* Y3Ni6Zn2 [Im-3m]: r²SCAN total magnetic moment per atom 0.00 μB/atom
* rutile GeO2: HSE E_form -1.70 eV/atom; vs lab value: formation enthalpy -580.1 kJ/mol (298.15 K)
* La4Co [I4_1/amd], (101) surface plane, non-spin-polarized: r2SCAN+rVV10 work function 2.87 eV
* Zr5Sn3B [P6_3/mcm], (10-10) surface plane: r²SCAN surface energy per unit area 1.41 J/m2